First-principles data

With DFT (PBEsol), we obtain for Ni3In2Bi2 in C2/m, monoclinic (biaxially strained by -1.2% in the (010) plane) a density of states within about 0.2 eV of the Fermi energy of 0.501 states/eV per atom, a total energy per atom referenced to zero strain of 1.805 meV atom⁻¹ and a ⟨σ∥⟩ (tension positive) of -1.204 GPa.

With DFT (PBE), we obtain for Hf2MnNi in P4/mmm, tetragonal (lattice fixed to that of Hf2RuNi) a calculated electronic band gap of 0.00 eV.

With DFT-LDA, we obtain for Ge2Sb2Se5 in Cm, monoclinic a volume of 24.6 Å³ per atom.

With DFT (PBEsol), we obtain for BaSiCO in P3m1, trigonal a calculated density of 5.042 g/cc, an average nearest-neighbor distance ⟨dNN⟩ of 1.974 Å, an a-axis lattice constant of 3.387 Å, a unit-cell edge length c of 6.410 Å and an average distance from the Si site to its 4 nearest neighbors of 1.932 Å.

Calculations on Cu2AsBr in P3m1 (-1.5% uniaxial strain along [11-20]) with DFT (PBE) yield a density of states within about 0.2 eV of the Fermi energy of 0.376 states/eV per atom, an average vF of 4.820 10⁵ m/s, a total energy per atom referenced to zero strain of 0.266 meV atom⁻¹ and a uniaxial stress σ (positive in tension) of -0.285 GPa.

Calculations on K2TaNbO6 in C2, monoclinic with DFT (PBE) yield an E_f of -2.55 eV/atom.

With DFT (PBE), we obtain for NaSbF6 in Fm-3m (+0.8% uniaxial strain along [110]) a calculated direct gap Eg,dir of 4.982 eV.

Calculations on rutile GeO2 in P42/mnm with PW91 yield a volume of 9.8 Å³ per atom. In experiments on it, the volume is 9.26 Å³/atom (diffraction).

Calculations on a sheet of H2FeO2 with r2SCAN+rVV10 yield a magnetic moment per atom of 0.80 μB per atom.

With DFT (PBEsol), we obtain for cubic perovskite calcium metastannate in Pm-3m, cubic a bulk modulus B0 of 162 GPa. When CaSnO3 (Pnma) is measured, the bulk modulus is 166 GPa (powder, ultrasonic interferometry).

Calculations on CoSc2SnO6 in P-6m2 with DFT (PBE) yield a density of states within about 0.2 eV of the Fermi energy of 0.210 states/eV per atom, a spin polarisation in the vicinity of the Fermi level of -69.83 % and a maximum local spin moment of 2.749 Bohr magnetons.

Calculations on ScBi2FeO6 in R3, rhombohedral (biaxially strained by -2% in the (0001) plane) with DFT (PBE) yield a strain along the (0001) plane normal of 1.497 %.

With optB88-vdW, we obtain for anatase hafnium(IV) oxide an electron effective mass m* of 0.61 m₀.

With PBE+D3(BJ), we obtain for Hg2ZnSe3 in C2, monoclinic a calculated direct gap Eg,dir of 0.850 eV.

Calculations on AlB2 (aluminium diboride) in P6/mmm, hexagonal (biaxially strained by -4.5% in the (0001) plane) with DFT (PBE) (remark: without LO-TO splitting) yield an ω_max(Γ) of 1154 cm-1. In the lab, unstrained AlB2 (hexagonal AlB2-type, P6/mmm) shows a highest zone-centre phonon of 980 cm⁻¹ (Raman scattering).

With r2SCAN meta-GGA, we obtain for Sr2ZnH6 in I4/mmm, tetragonal an electron effective mass m* of 0.43 m₀.

Calculations on NiAs-type AlAs in P63/mmc with PET-OMat-S (machine-learned potential) yield an E_f of -0.20 eV/atom. When AlAs (cubic, F-43m) is measured, the formation enthalpy is -116.3 kJ/mol (298 K).

Calculations on Sn3Si2 in R3m, rhombohedral with DFT (PBE) yield a calculated density of 4.629 g/cc, an average nearest-neighbor distance ⟨dNN⟩ of 2.621 Å, an a-axis lattice constant of 4.355 Å, a unit-cell edge length c of 54.02 Å and an average distance from the Sn site to its 4 nearest neighbors of 2.747 Å.

Calculations on cubic perovskite calcium zirconium trioxide with PET-OMAD-S (machine-learned potential) yield a volume of 13.7 Å³ per atom. In experiments on it, the volume is 12.99 Å³/atom (diffraction).

Calculations on rorisite (CaFCl) (lattice fixed to that of SrFCl) with DFT-LDA yield an elastic stiffness constant C11 of 65.20 GPa, an elastic stiffness constant C12 of 10.45 GPa, an elastic stiffness constant C13 of 21.96 GPa, an elastic stiffness constant C33 of 10.47 GPa and an elastic stiffness constant C44 of 15.90 GPa.

Calculations on TiCrO2Br2 in Pmm2, orthorhombic (lattice fixed to that of TiCrO2Cl2) with rVV10 yield an average nearest-neighbor distance ⟨dNN⟩ of 2.157 Å and an average distance from the Br site to its 2 nearest neighbors of 2.495 Å.

Calculations on Ti3W4 in Fmmm, orthorhombic with DFT (PBE) yield an a-axis lattice constant of 3.167 Å, a lattice parameter b of 4.554 Å, a unit-cell edge length c of 31.81 Å, a calculated density of 12.73 g/cc, an average nearest-neighbor distance ⟨dNN⟩ of 2.733 Å and a shortest bond length from Ti to its first coordination sphere of 2.737 Å.

Calculations on Au3Cu3Sn5Bi in P3m1, trigonal (biaxially strained by +0.8% in the (0001) plane) with DFT (PBEsol) yield a density of states within about 0.4 eV of the Fermi energy of 0.363 states/eV per atom, a total energy per atom referenced to zero strain of 1.182 meV atom⁻¹ and a ⟨σ∥⟩ (tension positive) of 1.260 GPa.

Calculations on SrSc2NbO6 in R32, rhombohedral (P = 6 GPa) with DFT (PBE) yield a volume of 12.5 Å³ per atom.